Calculated properties

PET-OMAD-S+D3(BJ) (machine-learned potential) predicts that Mg2SSe [No. 115] has an energy of formation of -1.33 eV/atom.
PBE+D3(BJ) predicts that cadmium telluride has a bulk modulus of 40 GPa. Experimentally, it has a bulk modulus of 43.7 GPa.
MACE-MPA-0+D3(BJ) (machine-learned potential) predicts that Zn2SnGeO6 [No. 146] has a shear modulus (Hill average) of 86.13 GPa, a Young's modulus (Hill average) of 224.9 GPa, an elastic constant C11 of 337.7 GPa, an elastic constant C12 of 152.2 GPa, an elastic constant C13 of 124.4 GPa and an elastic constant C33 of 273.5 GPa.
r2SCAN predicts that Fe2AlO4 [No. 160] has a net moment of 0.03 μB/atom.
PET-OMat-S (machine-learned potential) gives Pb3Si5C4Ge4 [No. 6] a volume of 18.1 Å³/atom.
PBEsol predicts that AlBP2 [No. 115] (remark: without LO-TO splitting) has a top optical phonon of 666 cm-1.
PBE0@PBE predicts that In3GaAl2N6 [No. 156] (+1.5% axial strain in the [1-100] direction) has a computed smallest direct gap of 2.004 eV.
PBEsol predicts that Ag3AuCu2Sn2 [Pm] (+1.5% biaxial strain in the (010) plane) has a volume of 17.1 Å³/atom.
PBEsol gives Nb3AsP2 [No. 5] a bulk modulus of 193 GPa.
LDA predicts that Pt2GeSi [P21] (remark: doubtful: it includes the strain energy of another functional's geometry) has an energy of formation of -0.39 eV/atom.
RPBE gives Cd6S5Se [No. 8] ((001) plane strained biaxially by +2%) a computed smallest direct gap of 1.035 eV.
r2SCAN+D3(BJ) predicts that HfSiP2I2 [No. 6] (under 0.5 GPa pressure) has a lattice constant a of 6.638 Å, a lattice constant b of 3.696 Å, a lattice constant c of 7.052 Å, a density of 5.026 g/cm³ and a mean distance to the nearest neighbour of 2.453 Å.